formula & symmetry & case & expt. & functional & remark & result \\
\hline
(10-10) β2-Na2ThF6 surface & - & slab thickness = 15.6 Å & - & r2SCAN meta-GGA & - & surface energy 0.3 J/m² \\
(110) Zr5RuFe4 surface & P4/mmm, #123 & slab thickness = 6.7 Å & - & DFT (PBEsol) & - & net moment 0.3 μB per atom \\
CaRhP & P2_13, #198 & - & - & r²SCAN+SOC & - & density of states within about 0.4 eV of the Fermi level 0.284 states/eV per atom \\
orthorhombic GeSe & - & substitutional O on the Se site, 1 out of 16 & - & rVV10 & - & substitution energy -1.4 eV \\
HgAlGaSe2 & C2/m, #12 & - & - & r2SCAN meta-GGA & - & mean electronic relative permittivity 6.359; long-wavelength refractive index (mean over directions) 2.522 \\
InGa4AsSb4 & R3m, #160 & - & - & DFT (PBEsol) & - & energy of formation -0.1 eV per atom \\
(11-20) KBiSeTe surface & R3m, #160 & slab thickness = 4.4 Å & - & r²SCAN+D4 & - & electron affinity 2.6 eV \\
Ti3Al & Pmmn, #59 & - & Ti3Al (P63/mmc): volume = 16.72 Å³/atom (300 K, diffraction) & EAM (force field) & - & volume 17 Å³ per atom \\
W2VSnS8 & Imm2, #44 & neutral vacancy on the S sublattice (site 4 of 4), 24-atom supercell & - & rVV10 & - & density of states within about 0.4 eV of the Fermi level 0.179 states/eV per atom; spin polarisation near the Fermi level 43.05 %; net spin moment of the cell 1.66 μB; largest spin moment on one atom 0.886 μB \\
InGaS3 & P6_1, #169 & substitutional Mo on the Ga site, 1 out of 6 & - & DD-RSH-CAM & - & calculated gap between filled and empty levels 1.657 eV; net spin moment of the cell 1 μB; largest spin moment on one atom 0.725 μB \\
TaW6Mo & Cmmm, #65 & - & - & HSE06 hybrid DFT & - & density of states within about 0.4 eV of the Fermi level 0.307 states/eV per atom \\
AgAlS2 & P3m1, #156 & - & AgAlS2 (I-42d): band gap = 3.13 eV (single crystal, room-temperature gap) & MN15-L & - & calculated widest gap near the Fermi level 2.824 eV; calculated gap between filled and empty levels 2.824 eV \\
Zr3TiNi4Ge4 & P-43m & - & - & MACE-MPA-0+D3(BJ) (machine-learned potential) & - & energy of formation -0.7 eV per atom \\
(11-20) Ni3InBi surface & P-6m2, #187 & slab thickness = 6.4 Å & - & r2SCAN meta-GGA & - & surface energy 0.9 J/m² \\
Hf2TaMoSi2 & Pmn21 & (100) surface, 5.3 Å film & - & HSE06 hybrid DFT & - & calculated band gap 0.0 eV \\
V3Cr2 & I4/mmm & (001) surface, 7.3 Å film & - & DFT (PBEsol) & - & calculated band gap 0.0 eV \\
TaMoSi2C4 & P3m1, #156 & - & - & rev-vdW-DF2 & - & density of states within about 0.4 eV of the Fermi level 0.389 states/eV per atom \\
Ca2LuSbO6 & R-3, #148 & - & - & MACE-MPA-0 (machine-learned potential) & without LO-TO splitting & top optical phonon 711 cm⁻¹ \\
Sb4Te2Se & C2/m & - & - & rVV10 & - & calculated gap between filled and empty levels 0.000 eV \\
Cu2ZnSnO4 & C2/m, #12 & - & - & TPSSh & - & calculated widest gap near the Fermi level 1.285 eV; calculated gap between filled and empty levels 1.285 eV \\
Sr2MgIr4Sb3 & C222, #21 & substitutional Pt on the Ir site (site 1 of 3), 1 out of 12 & - & optB88-vdW & doubtful: it includes the strain energy of another functional's geometry & substitution energy -0.5 eV \\
InAl3As4 & Pmm2, #25 & substitutional Cd on the In site, 1 out of 4 & - & r²SCAN+rVV10 & - & calculated widest gap near the Fermi level 1.515 eV; calculated gap between filled and empty levels 0.000 eV \\
Ca4CuGa & I422, #97 & neutral vacancy on the Cu sublattice, vs. pure elements, 24 atoms/cell & - & HSE06 hybrid DFT & doubtful: it includes the strain energy of another functional's geometry & defect formation energy 0.3 eV \\
(100) YZrBi surface & I4/mmm, #139 & slab thickness = 8.5 Å & - & optB86b-vdW & - & work function 3.8 eV \\
Bi4Sb2S2Te7 & P1, #1 & - & - & rVV10 & - & volume 33 Å³ per atom \\
BaSrS12 & C2, #5 & - & - & DFT-LDA & - & hole mass (harmonic mean over directions) 0.495 m_e; energy of mixing from BaS6 and SrS6 in the C2/c structure -1.167 meV/atom \\
(100) V7Co surface & I4/mmm, #139 & slab thickness = 10.3 Å & - & HSE12s & - & calculated band gap 0.0 eV \\
MgScCuZn & F-43m, #216 & neutral Zn antisite on the Sc site, vs. pure elements, 32 atoms/cell & - & HSE06 hybrid DFT & doubtful: it includes the strain energy of another functional's geometry & defect formation energy 1.5 eV \\
Ta2NbWCo8 & P3m1, #156 & neutral W antisite on the Ta site (next to 12 Co, 3 Ta and 1 W), vs. pure elements, 36 atoms/cell & - & DFT (PBEsol) & - & defect formation energy 0.6 eV \\
Pb6Sn6S8Te3Se & Cm, #8 & - & - & DFT (PBEsol) & - & volume 27 Å³ per atom \\
K4MnBr6 & R-3c & - & - & DFT (PBEsol) & - & calculated widest gap near the Fermi level 2.117 eV; calculated gap between filled and empty levels 2.117 eV \\
Y4SiSbTe2 & P2/m, #10 & - & - & r2SCAN meta-GGA & - & energy of formation -1.4 eV per atom \\